DFT results

bismuth oxyselenide (Bi2O2Se) in #139 (+1.6% biaxial strain in the (110) plane) was studied in DFT (PBEsol), where its computed lowest direct band-gap energy E_dir equals 1.265 eV.

Co1 Fe2 Ni1 in #25 was studied in DFT (PBEsol), where its net spin moment equals 1.90 μ_B/atom.

CuAu-type InGaP2 was studied in DFT (PBE), where its formation enthalpy equals -0.30 eV/atom.

Within MS2, Al1 Lu1 O3 in #156 (remark: doubtful: it includes the strain energy of another functional's geometry) is found to have a formation enthalpy of -3.30 eV/atom.

Within SevenNet-0 (machine-learned potential), Bi1 O6 Sr2 Ti1 in #123 is found to have a compression modulus of 137 GPa.

Cl12 K4 Sc1 Ta1 in #166 was studied in DFT (PBEsol), where its formation enthalpy equals -1.88 eV/atom.

As3 Ga6 P1 Sb2 in #8 (on the lattice of In6PAs3Sb2) was studied in DFT (PBEsol), where its electronic density of states near the Fermi level (within about 0.4 eV) equals 0.420 states/eV per atom.

Co2IrSi6 in I4/mmm was studied in DFT (PBE), where its formation enthalpy equals -0.47 eV/atom.

zirconium tetrabromide (ZrBr4) in #13 was studied in optB86b-vdW (remark: doubtful), where its hole eff. mass (directional harmonic avg.) equals 1.188 m₀.

Within r2SCAN meta-GGA, ScNbO4 in Cmmm is found to have a formation enthalpy of -3.35 eV/atom.

Within rev-vdW-DF2, N6 Nb1 Ti5 in #164 is found to have an electronic density of states near the Fermi level (within about 0.4 eV) of 0.444 states/eV per atom.

Within DFT-LDA, Br2 Fe1 Ni1 P2 in #6 (remark: doubtful: it includes the strain energy of another functional's geometry) is found to have a formation enthalpy of -0.35 eV/atom.

WMo3Te8 in P-6m2 was studied in rVV10, where its elastic stiffness constant C33 equals 49.97 GPa and its elastic stiffness constant C44 equals 16.52 GPa.

Within DFT (PBE), Ge1 Hf1 O7 Sc2 in #8 (-1% biaxial strain in the (001) plane) is found to have a CBM effective mass of 1.62 m₀.

Within EAM (force field), Mo4 W3 in #69 (+1.6% biaxial strain in the (001) plane) is found to have a cell volume per atom of 16.0 Å^3/atom.

Within DFT (PBE), Ti3MoSi3Ge in Pm (remark: doubtful: it includes the strain energy of another functional's geometry) is found to have a formation enthalpy of -0.39 eV/atom.

fcc aluminum (-3.6% biaxial strain in the (110) plane) was studied in r2SCAN meta-GGA (remark: doubtful: it includes the strain energy of another functional's geometry), where its energy relative to the unstrained structure equals 16.04 meV per atom.

Nb1 Ta1 in #65 (on the lattice of TaW) was studied in r2SCAN meta-GGA, where its min. optical phonon freq. at Γ (imag. as negative) equals 123.3 cm-1.

hcp Rh in P63/mmc was studied in SCAN, where its cell volume per atom equals 13.5 Å^3/atom. In the lab, Rh (Fm-3m) shows a volume of 13.75 Å³/atom (diffraction).

potassium nitrate (KNO3) in #59 (started as P21/m) was studied in HSE06@PBE, where its computed E_gap equals 5.18 eV.

Within DFT (PBEsol), GdNiSb in F-43m is found to have a maximum atom-resolved spin moment of 6.807 μ_B.

Zr3N in R-3c was studied in BLYP, where its min. optical phonon freq. at Γ (imag. as negative) equals 96.84 cm-1.

Within DFT (PBE), a free-standing 2D crystal of Mo1 S2 Se2 Ta1 (remark: doubtful) is found to have an E_vac − EF of 5.57 eV.

Mo1 S1 Se1 in #187 (+1% biaxial strain in the (0001) plane) was studied in MACE-MPA-0+D3(BJ) (machine-learned potential), where its cell volume per atom equals 19.2 Å^3/atom.